{"compound": "HgSO4", "space_group": "F-43m", "system": "at 8 GPa", "method": "PBE+SOC", "hole effective mass (harmonic mean over directions) [m0]": 6.789}
{"compound": "Mo", "space_group": "Im-3m", "method": "r²SCAN+rVV10", "average volume per atom [Å^3/atom]": 15.6, "expt.": "volume = 15.58 Å³/atom (diffraction)"}
{"compound": "GaTe₂Tl", "space_group": "I4/mcm", "method": "PBEsol", "formation energy [eV atom⁻¹]": -0.33}
{"compound": "HfS₄Zr", "space_group": "P2₁/c", "method": "LDA", "remark": "doubtful: it includes the strain energy of another functional's geometry", "formation energy [eV atom⁻¹]": -1.59}
{"compound": "Fe7Co", "space_group": "P-6m2", "method": "PBEsol", "average volume per atom [Å^3/atom]": 9.8}
{"compound": "chalcopyrite As₂GeZn", "method": "LDA", "average volume per atom [Å^3/atom]": 21.8, "expt.": "volume = 22.40 Å³/atom (diffraction)"}
{"compound": "GeSi", "space_group": "P2₁/m", "system": "+1% biaxial strain in the (001) plane", "method": "PBEsol", "remark": "without LO-TO splitting", "top zone-centre optical mode [cm^-1]": 478, "expt.": "Si0.5Ge0.5 (diamond-type random alloy, Fd-3m): highest zone-centre phonon = 490 cm⁻¹ (film, 300 K, Raman scattering)"}
{"compound": "Sn3SiO8", "space_group": "Immm", "system": "+0.75% biaxial strain in the (001) plane", "method": "rigid-ion Morse (force field)", "strain energy [meV atom⁻¹]": 1.744, "mean in-plane stress (negative in compression) [GPa]": 3.314}
{"compound": "Ge₂In₂O₅", "space_group": "P3̄m1", "method": "r2SCAN", "average electron effective mass [m0]": 0.20}
{"compound": "β-ClCu", "system": "-3% biaxial strain in the (0001) plane", "method": "LDA", "remark": "without LO-TO splitting", "top zone-centre optical mode [cm^-1]": 306, "expt.": "unstrained ClCu (F-43m): highest zone-centre phonon = 166 cm⁻¹ (4.2 K, inelastic neutron scattering)"}
{"compound": "2H-AlN", "system": "+1.12% shear strain between [1-100] and [0001]", "method": "PET-OMat-S (machine-learned potential)", "strain energy [meV atom⁻¹]": 0.489, "τ [GPa]": 1.284}
{"compound": "SeTeW", "system": "2D sheet, on the lattice of TiSeTe", "method": "LDA", "CBM depth below vacuum [eV]": 4.59}
{"compound": "Mg₃SeTe₂", "space_group": "Imm2", "system": "+2.25% biaxial strain in the (010) plane, other dimensions held", "method": "CHGNet 0.3.0 (machine-learned potential)", "strain energy [meV atom⁻¹]": 9.107, "mean in-plane stress (negative in compression) [GPa]": 1.946}
{"compound": "Mg₂O₆SiZr", "space_group": "R3", "method": "LDA", "remark": "doubtful: it includes the strain energy of another functional's geometry", "formation energy [eV atom⁻¹]": -3.23}
{"compound": "B₂MnNiP₂", "space_group": "Pm", "system": "+1.2% biaxial strain in the (010) plane", "method": "PBEsol", "a-axis length [Å]": 4.543, "b-axis lattice constant [Å]": 2.973, "unit-cell parameter c [Å]": 5.030, "ρ [g/cm3]": 5.096, "⟨dNN⟩ [Å]": 2.017, "shortest P–X distance (X in the first shell) [Å]": 1.962}
{"compound": "Sr2H3I", "space_group": "P-3m1", "system": "+2% uniaxial strain along [1-100]", "method": "PBE", "a-axis length [Å]": 4.304, "unit-cell parameter c [Å]": 7.699, "ρ [g/cm3]": 4.162, "⟨dNN⟩ [Å]": 2.675, "shortest Sr–X distance (X in the first shell) [Å]": 2.467, "first-shell Sr bond distance (max.) [Å]": 2.499, "expt.": "unstrained Sr2H3I (P-3m1): a = 4.26, c = 7.749 Å"}
{"compound": "AsBrMn₂", "space_group": "P3m1", "system": "at 1 GPa", "method": "HSE06", "net magnetization [μ_B/atom]": 0.00}
{"compound": "ScGaAl2O6", "space_group": "R3", "method": "PBEsol", "theoretical band gap [eV]": 4.60}
{"compound": "AuKTe₅", "space_group": "Ibam", "method": "HSE06@PBE", "theoretical Eg (direct) [eV]": 0.971}
{"compound": "MoZrSe2Te2", "system": "sheet", "method": "MS2", "net magnetization [μ_B/atom]": 0.23}
{"compound": "Mo6PbS8", "space_group": "R-3", "method": "LDA", "remark": "doubtful: the average over energy may be far from the value at the Fermi level itself, and can even change the other way", "DOS near EF (about ±0.4 eV) [states/eV per atom]": 0.461}
{"compound": "Ag", "space_group": "Fm3̄m", "method": "CHGNet 0.3.0 (machine-learned potential)", "isotropic shear modulus μ (Hill approximation) [GPa]": 16.84, "E_Hill [GPa]": 46.96, "elastic stiffness coefficient c11 [GPa]": 87.58, "elastic stiffness coefficient c12 [GPa]": 66.98, "elastic stiffness coefficient c44 [GPa]": 23.42, "VRH Poisson's ratio": 0.394, "expt.": "shear modulus = 30.3 GPa (fcc), Young's modulus = 76 GPa (fcc), C11 = 124 GPa (fcc, 298 K), C12 = 93.4 GPa (A1, single crystal, 298 K, adiabatic), C44 = 46.1 GPa (single crystal), Poisson's ratio = 0.37 (fcc)"}
{"compound": "Cr₂GeI₂Pb", "system": "2D sheet, +1.5% biaxial strain in its plane", "method": "PBEsol", "remark": "doubtful", "DOS near EF (about ±0.2 eV) [states/eV per atom]": 0.417, "DOS spin polarization near EF [%]": 65.49}
{"compound": "1T-HfS₂", "space_group": "P3̄m1", "system": "+2% biaxial strain in the (0001) plane, other dimensions held", "method": "PBE+D3(BJ)", "static dielectric constant κ": 30.5, "expt.": "unstrained HfS2 (P-3m1): static permittivity = 23.1 (in the basal plane, infrared reflectivity)"}
{"compound": "WTiCAl", "space_group": "R3m", "method": "PET-MAD-S 1.6 (machine-learned potential)", "average volume per atom [Å^3/atom]": 13.4}
{"compound": "AgClNiP", "space_group": "R3m", "method": "LDA", "remark": "doubtful: the average over energy may be far from the value at the Fermi level itself, and can even change the other way", "DOS near EF (about ±0.2 eV) [states/eV per atom]": 0.614}
{"compound": "Bi₂Rb", "space_group": "Fd3̄m", "method": "PBEsol", "ρ [g/cm3]": 7.718, "⟨dNN⟩ [Å]": 3.565, "a-axis length [Å]": 9.534, "⟨d⟩ from the Rb site to its 16 NNs [Å]": 3.996, "expt.": "a = 9.609 Å (C15)"}
{"compound": "TeSe3", "space_group": "Fmmm", "method": "LAK", "remark": "doubtful: it includes the strain energy of another functional's geometry", "formation energy [eV atom⁻¹]": 0.35}
{"compound": "HfO₈Ti₂V", "space_group": "Pm", "system": "+1.6% uniaxial strain along [100]", "method": "HSEsol", "max. atomic spin moment ms [Bohr magnetons]": 0.784}
{"compound": "C₆Hf₂NbTa₃", "space_group": "Pm", "system": "-2% biaxial strain in the (001) plane", "method": "r2SCAN", "DOS near EF (about ±0.4 eV) [states/eV per atom]": 0.268, "strain energy [meV atom⁻¹]": 18.99, "mean in-plane stress (negative in compression) [GPa]": -13.39}
{"compound": "BaAl2SnO6", "space_group": "I-42m", "method": "MACE-MPA-0 (machine-learned potential)", "remark": "without LO-TO splitting", "top zone-centre optical mode [cm^-1]": 657}
{"compound": "InAl2As3", "space_group": "P3m1", "method": "PET-MAD-S 1.6 (machine-learned potential)", "bulk elastic modulus [GPa]": 63}